{"formula": "WMoPtAl9", "sg": "P312", "case": "neutral Al vacancy (site 3 of 4), 36-atom cell", "xc": "HSE06", "average DOS within approximately ±0.4 eV of the Fermi level [states/eV per atom]": 0.337}
{"formula": "cadmium zinc oxide (CdZn2O3)", "sg": "Cc, No. 9", "case": "(010) surface plane, 10.1 Å film", "xc": "HISS", "computed Eg [eV]": 2.88}
{"formula": "Ti2SiAsTe2", "case": "neutral Si vacancy (VSi) in a sheet, 24-atom cell", "xc": "GGA-PBEsol", "E_vac − EF [eV]": 4.61}
{"formula": "L12 Pt3Ag", "sg": "Pm-3m", "case": "Zr substituting for Ag, 1 in 8", "xc": "BEEF-vdW", "remark": "doubtful: it includes the strain energy of another functional's geometry", "ΔE_sub [eV]": -4.41}
{"formula": "Zr-Mn-Al-Sn compound ZrMn6AlSn5", "sg": "P-6m2, No. 187", "xc": "LDA", "average DOS within approximately ±0.4 eV of the Fermi level [states/eV per atom]": 0.742, "electron spin polarization in an energy window around EF [%]": 15.39, "largest on-site spin moment [μB]": 2.044}
{"formula": "URh2Ge2", "sg": "Cmme", "case": "Sn substituting for Ge (5-fold site), 1 in 12", "xc": "LDA", "remark": "not the ground state", "average DOS within approximately ±0.4 eV of the Fermi level [states/eV per atom]": 1.772, "electron spin polarization in an energy window around EF [%]": 61.29, "total spin magnetic moment of the cell [μB]": 10.77, "largest on-site spin moment [μB]": 1.867}
{"formula": "magnesium copper oxide (MgCuO2)", "sg": "Cmme, No. 67", "case": "Au-for-Cu substitution (AuCu), 1 in 8", "xc": "GGA-PBEsol", "average DOS within approximately ±0.4 eV of the Fermi level [states/eV per atom]": 0.247}
{"formula": "Ga4AlAsSb4", "sg": "Imm2", "case": "neutral Al-on-Sb antisite (site 1 of 4), 30-atom cell, from the pure elements", "xc": "SOGGA", "remark": "doubtful: it includes the strain energy of another functional's geometry", "formation energy E_f [eV]": 2.19}
{"formula": "MnS2 (manganese disulfide)", "sg": "Pm, No. 6", "case": "neutral Cu interstitial defect (Cu_i), 24-atom cell, Mn-rich", "xc": "HSE06", "remark": "doubtful: it includes the strain energy of another functional's geometry", "formation energy E_f [eV]": -0.31}
{"formula": "scandium manganese sulfide (Sc2MnS4)", "sg": "C2/m, No. 12", "case": "N-for-S substitution (NS) (4-fold site), 1 in 16", "xc": "GGA-PBEsol", "ΔE_sub [eV]": 1.58}
{"formula": "cesium iron selenide (CsFe2Se3)", "sg": "Cmcm, No. 63", "case": "(110) surface plane, 22.1 Å film", "xc": "HISS", "largest on-site spin moment [μB]": 3.198}
{"formula": "Ag-Al compound Ag4Al5", "sg": "P-1, No. 2", "case": "(100) surface plane, 8.1 Å film", "xc": "HSE06", "E_vac − EF [eV]": 4.09}
{"formula": "Y-Cu-In compound YCuIn", "sg": "P31m, No. 157", "case": "Fe-for-Cu substitution (FeCu) (next to 3 In and 6 Y), 1 in 9", "xc": "r²SCAN", "remark": "doubtful: the k-mesh, or the interpolation on it, may be too coarse", "unit cell dimension a [Å]": 7.507, "unit cell dimension c [Å]": 3.868}
{"formula": "iridium cadmium silicide (Ir4Cd3Si)", "sg": "Fmmm, No. 69", "xc": "HSE06", "computed Eg [eV]": 0.00}
{"formula": "LiCuAl2Se4", "sg": "I-4", "xc": "optB88-vdW", "computed widest band gap in the vicinity of the Fermi level [eV]": 1.988, "computed E_LUMO − E_HOMO [eV]": 1.988}
{"formula": "Ag-In-Bi compound Ag9In2Bi", "sg": "P4/mmm, No. 123", "case": "neutral interstitial In (In_i), 24-atom cell", "xc": "r²SCAN", "average DOS within approximately ±0.4 eV of the Fermi level [states/eV per atom]": 0.265}
{"formula": "cesium lithium mercury selenide (CsLiHgSe2)", "sg": "I-4m2, No. 119", "xc": "r²SCAN", "C44 [GPa]": 12.29, "Poisson's ratio (Voigt–Reuss–Hill average)": 0.256, "speed of sound (longitudinal, polycrystalline) [km/s]": 2.735, "transverse sound velocity vt of the polycrystalline aggregate [km/s]": 1.566, "Debye temperature from elastic constants [K]": 168.5}
{"formula": "gadolinium yttrium scandium oxide (Gd3YSc4O12)", "sg": "Pm, No. 6", "xc": "HSE06", "magnetic moment [Bohr magnetons per atom]": 1.05}
{"formula": "tungsten molybdenum aluminum nitride (W2MoAl3N6)", "sg": "P3m1, No. 156", "case": "In-for-Mo substitution (InMo), 1 in 4", "xc": "HSE06", "remark": "doubtful: the cells may differ in a second way, such as a distortion that only some of them made, so their differences needn't come from the stated change", "average DOS within approximately ±0.4 eV of the Fermi level [states/eV per atom]": 0.158, "electron spin polarization in an energy window around EF [%]": -20.70, "total spin magnetic moment of the cell [μB]": 3.747, "largest on-site spin moment [μB]": 0.441}
{"formula": "titanium aluminum germanide (Ti8Al7Ge)", "sg": "Fmmm, No. 69", "case": "middle pair", "xc": "LDA", "remark": "doubtful: it includes the strain energy of another functional's geometry", "pair binding energy (negative = bound) [eV]": 0.042}
{"formula": "C54 Al2Ru", "case": "Ga-for-Al substitution (GaAl), 1 in 32", "xc": "HISS", "computed widest band gap in the vicinity of the Fermi level [eV]": 0.755, "computed E_LUMO − E_HOMO [eV]": 0.755, "experiment": "undoped Al2Ru (Fddd): band gap = 0.3 eV (polycrystal, 95% dense, Arrhenius fit of resistivity above 500 K)"}
{"formula": "CrMoAs2P2", "sg": "Cm, No. 8", "xc": "HSE06", "atomic volume [Å3/atom]": 14.4}
{"formula": "FePd3Ni2", "sg": "P2/m", "xc": "r²SCAN", "bulk modulus B0 [GPa]": 189}
{"formula": "MgSnO2", "sg": "Ama2", "xc": "r²SCAN", "atomic volume [Å3/atom]": 17.2}